Formula  Space group  System  Functional  Remark  Result  experimental value
PbGe7  Amm2, #38  -  rev-vdW-DF2  -  volume 26 A^3/atom  -
BaPbZr2O6  Pmm2, #25  +3% biaxial strain in the (100) plane, other dimensions held  PBEsol  doubtful  directionally averaged hole effective mass (harmonic mean) 1.626 m₀  -
TiNb2N3  P-3m1  on the lattice of HfNb2N3  PBEsol  -  electronic DOS in a window of about ±0.2 eV centered on the Fermi energy 0.483 states/eV per atom  -
HfZr2Nb2N5  R3m  -  PW91  -  electronic DOS in a window of about ±0.2 eV centered on the Fermi energy 0.356 states/eV per atom  -
MgCd2PAs  P3m1  +2.4% uniaxial strain along [11-20]  PBEsol  -  lowest zone-centre optic mode frequency (negative when imaginary) 69.04 cm^-1  -
TaW2Nb2  I4/mmm, #139  -  MACE-MPA-0 (machine-learned potential)  -  shear modulus (VRH average) 66.91 GPa; VRH Young's modulus 184.4 GPa; C11 423.3 GPa; C12 167.2 GPa; C13 164.3 GPa; C33 426.5 GPa  -
ScTaCl8  P2, #3  -  SevenNet-l3i5+D3(BJ) (machine-learned potential)  -  bulk modulus K 12 GPa  -
TiSi3O8  P2/m, #10  -  PBEsol  -  electron effective mass m* 1.09 m₀  -
Ge5C3  P-43m, #215  -  GFN1-xTB (tight binding)  -  shear modulus (VRH average) 67.15 GPa; VRH Young's modulus 169.9 GPa; C11 192.1 GPa; C12 84.88 GPa; C44 78.07 GPa; Poisson's ratio (Hill) 0.265  -
TaMo  Cmmm, #65  +3.6% shear strain between [100] and [010]  EAM (force field)  without LO-TO splitting  highest optical phonon frequency at Γ 224 cm^-1  -
Ti2TaNbW4  P2/m, #10  -  PBEsol  -  cell length a 2.770 angstrom; b 8.971 angstrom; c lattice constant 5.254 angstrom; D_calc 14.26 g/cm3; mean nearest-neighbour distance 2.731 angstrom; β angle of the conventional unit cell 99.87 °  -
ordered Ga0.8Al0.2N  I-4m2, #119  +1.5% biaxial strain in the (100) plane, other dimensions held  PBE  -  electron effective mass m* 0.16 m₀  -
LiMgAuSn  F-43m, #216  -  WC  -  enthalpy of formation -0.4 eV per atom  -
wurtzite InP  P6_3mc, #186  -  PBE  -  calculated lowest direct bandgap 0.429 eV  InP (P63mc): band gap = 1.42 eV (nanostructure, 300 K, photoluminescence)
In3P2Sb  P3m1, #156  -  revPBE+D3(BJ)  doubtful  C44 21.47 GPa; Poisson's ratio (Hill) 0.326; calculated Vickers hardness (empirical relation) 3.321 GPa; polycrystalline longitudinal elastic wave velocity vl 4.080 km s⁻¹; polycrystalline transverse sound velocity 2.072 km s⁻¹; Debye temperature from elastic wave velocities 226.3 K  -
zinc-blende ZnS  -  -0.5% biaxial strain in the (001) plane  Stillinger-Weber (force field)  -  elastic strain energy 0.275 meV per atom; mean in-plane stress (negative in compression) -0.456 GPa  -
Ga2Al3P3As2  R3m, #160  -  PET-OMat-S (machine-learned potential)  -  C44 39.06 GPa  -
Ti6CN5  P2/m, #10  +3% uniaxial strain along [010]  r2SCAN  -  cell length a 5.181 angstrom; b 3.100 angstrom; c lattice constant 7.315 angstrom; D_calc 5.220 g/cm3; mean nearest-neighbour distance 2.109 angstrom; distance from nitrogen to the closest atom in its first coordination shell 2.106 angstrom  -
PtAu  R-3m  -  PBEsol  -  volume 16 A^3/atom  -
Sr2Zn3O5  Immm, #71  at 4 GPa  PBE  -  volume 13 A^3/atom  -
kappa-Fe3AlC  Pm-3m  +1.5% uniaxial strain along [001]  PET-OMat-S (machine-learned potential)  -  volume 11 A^3/atom  -
α-quartz GeO2  P3_121, #152  -  MACE-MPA-0 (machine-learned potential)  -  volume 14 A^3/atom  volume = 13.54 Å³/atom (298 K, diffraction)
BaSr2Ti3O9  P-3m1, #164  -  LDA  -  directionally averaged hole effective mass (harmonic mean) 1.123 m₀  -
Rb2CO3  P6_3/mcm, #193  -  PBE  -  directionally averaged hole effective mass (harmonic mean) 2.886 m₀  -